At the r²SCAN+rVV10 level, chalcopyrite LiInSe2 in I-42d shows a ρ of 4.48 g/cm³, an energy relative to the most stable decomposition products of -57 meV atom⁻¹ and a cohesive energy (E_coh) of 3.44 eV atom⁻¹. In experiments on LiInSe2 (orthorhombic, Pna21), the density is 4.47 g/cm³. According to r²SCAN+rVV10, Pb3CdSe4 in R-3m has a ρ of 8.00 g/cm³, an energy relative to the most stable decomposition products of 24 meV atom⁻¹ and a cohesive energy (E_coh) of 3.34 eV atom⁻¹. At the Boltzmann equation in the hybrid HSE06+D3 level, Sb2Se3 in No. 14 (temperature: 300) (remark: relaxed again to a volume 10% smaller than its try's) shows a HSE06-BTE ⟨κ_l⟩ at 300 K of 1.37 W/(m K), a κ_L along the lowest-κ direction at 300 K (HSE06, BTE) of 0.80 W/(m K), a κ_L,max/κ_L,min at 300 K (HSE06, BTE) of 2.18, a mean relative phonon linewidth at 300 K (BTE, HSE06) of 2.03 % and a coherence fraction κ_C/κ_L at 300 K (HSE06, BTE) of 9.25 %. In experiments on Sb2Se3 (Pnma), the thermal conductivity is 1 W/(m K) (300 K). According to r²SCAN+rVV10, Mg4ZnS5 in R3m has a bulk modulus B of 64 GPa.